Calculated properties

| Crystal | Space group | Case | Method | Remark | Result | measured |
|---|---|---|---|---|---|---|
| F6Rb2Si | Fm-3m | (110) facet, 8.9 Å slab | CHGNet 0.3.0 (machine-learned potential) | - | γ_surf 0.17 J m-2 | - |
| Ru-Pt compound Ru5Pt4 | I4/mmm | (100) facet, 8.1 Å slab | r2SCAN | - | workfunction 4.63 eV | - |
| ScIn2N3 | P3m1 | (11-20) surface, 3.5 Å film | PBEsol | - | γ_surf 1.32 J m-2 | - |
| magnesium cobalt fluoride MgCoF5 | C2/c | neutral Mg-site vacancy (V_Mg), 28-atom supercell | MS0 | not the ground state; doubtful: the moment doesn't fit the electron count, so bands are partly filled on this k-mesh | net spin magnetisation per cell 15.15 μB; maximum local spin moment 3.294 μB | - |
| CsFeO8S2 | P-3 | - | r2SCAN+rVV10 | not the ground state | maximum local spin moment 4.120 μB | - |
| LiNbO3-type ZnGeO3 | R3c | Al substituting for Zn, 1 in 8 | r2SCAN | - | a-axis lattice constant 5.022 Å; c 13.26 Å; mean dopant–neighbour distance over the 3 closest atoms 1.901 Å; relative change in volume per atom 1.332 % | - |
| titanium tin tantalum selenide TiSnTaSe6 | P3m1 | Pb dopant on a Sn site (Pb_Sn), 1 out of 4 | r2SCAN+D3(BJ) | - | DOS near EF (about ±0.4 eV) 0.341 states/eV per atom | - |
| Pd6Cu2Ge | C2/m | Bi substituting for Ge, 1 in 4 | PBEsol | - | energy of substitution 1.15 eV | - |
| titanium tin selenide TiSnSe4 | C2/m | two-dimensional crystal, 2L | HSE06+D3(BJ) | - | DOS near EF (about ±0.2 eV) 0.166 states/eV per atom | - |
| Ba6FO5 | C2/m | S dopant on an O site (S_O) (site 3 of 3), 1 out of 15 | r2SCAN+SOC | - | DOS near EF (about ±0.4 eV) 0.190 states/eV per atom | - |
| LiHZnCO4 | Pmn21 | P dopant on an O site (P_O) (site 3 of 4), 1 out of 16 | WC | - | net spin magnetisation per cell 1 μB; maximum local spin moment 0.293 μB | - |
| Ba3C3IrN3 | P63/m | Rh dopant on an Ir site (Rh_Ir), 1 out of 4 | DD-r2SCANH | - | calculated width of the largest electronic gap close to EF 1.387 eV; calculated energy gap between occupied and unoccupied states 1.387 eV | - |
| Y2Cu7Al | P-4m2 | Fe substituting for Cu (site 2 of 5), 1 in 28 | r2SCAN+rVV10 | - | energy of substitution 0.69 eV | - |
| Zr-Nb-Cu compound Zr3NbCu2 | P4/mmm | (101) facet, 9.3 Å slab | rMS-RPBEl | - | workfunction 3.45 eV | - |
| hafnium tantalum silicide HfTa3Si2 | Fmm2 | neutral Hf-site vacancy (V_Hf), 36-atom host supercell, chemical potentials taken from the elemental phases | PET-OMat-S (machine-learned potential) | - | ΔEf 3.31 eV | - |
| hafnium nitride Hf6N5 | C2/m | - | OFR2 | - | DOS near EF (about ±0.4 eV) 0.345 states/eV per atom | - |
| Ba8Bi5Te | I-4 | Sb substituting for Bi (site 2 of 2), 1 in 10 | PBEsol | - | DOS near EF (about ±0.4 eV) 0.679 states/eV per atom | - |
| Gd-Ag compound GdAg2 | I4/mmm | (101) facet, 13.7 Å slab | r2SCAN | - | calculated energy band gap 0.00 eV | - |
| silver indium hafnium sulfide AgInHfS3 | Cmcm | (110) facet, 10.5 Å slab | PBEsol | - | conduction band minimum below the vacuum level 4.44 eV | - |
| GeO4Zr | I41/amd | - | PBEsol | - | GH 83.89 GPa; Young's modulus (Voigt–Reuss–Hill average) 221.9 GPa; elastic stiffness c11 354.8 GPa; elastic stiffness c12 83.69 GPa; elastic stiffness c13 145.9 GPa; elastic stiffness c33 444.6 GPa | - |
| S6Se2Sn3Zr | P3m1 | Sb dopant on a Se site (Sb_Se) (next to 3 Zr), 1 out of 6 | SevenNet-l3i5+D3(BJ) (machine-learned potential) | - | energy of substitution 1.90 eV | - |
| AuCuIn | I4/mmm | - | r2SCAN | - | calculated energy band gap 0.00 eV | - |
| Mg-Ti-Sn compound Mg2TiSn | P4/mmm | neutral Sn-site vacancy (V_Sn), 32-atom supercell | HSE06 | - | DOS near EF (about ±0.4 eV) 0.487 states/eV per atom | - |
| Ni-Au compound NiAu4 | I4/m | (110) facet, 8.9 Å slab | r2SCAN | - | avg. NN distance rNN 2.675 Å; extent of the slab's atomic coordinates along the surface normal 7.701 Å; minimum atomic pair distance r_min 2.626 Å | - |
| NaScAs2O7 | C2 | Sn substituting for As, 10% Sn | HSE06 | - | calculated width of the largest electronic gap close to EF 3.272 eV; calculated energy gap between occupied and unoccupied states 2.125 eV; net spin magnetisation per cell 1 μB; maximum local spin moment 0.830 μB | - |
| Al4As3InSb2 | Imm2 | (010) facet, 8.4 Å slab | MS-B86bl | - | ionisation energy 4.94 eV | - |
| ε-CoSi | - | - | r2SCAN | - | a-axis lattice constant 4.383 Å | a = 4.438 Å (cubic chiral CoSi (B20)) |
| As4Ga3In3P2 | Pm | - | PET-OMat-S (machine-learned potential) | - | bulk modulus B0 57 GPa | - |
| delafossite CuInO2 | - | Br dopant on an O site (Br_O), 1 out of 14 | MACE-MPA-0 (machine-learned potential) | - | energy of substitution 3.02 eV | - |
| barium strontium iron oxide Ba2SrFeO6 | I4/m | (100) facet, 5.9 Å slab | HSEsol | - | magnetization M 0.20 Bohr magnetons per atom | - |
| copper hafnium selenide Cu2HfSe3 | P-1 | I dopant on a Se site (I_Se) (next to 3 Cu and 3 Hf), 1 out of 12 | PBEsol | - | energy of substitution 1.40 eV | - |
| scandium tin oxide Sc3SnO | P4/mbm | (100) facet, 12.3 Å slab | HSE06 | - | workfunction 2.67 eV | - |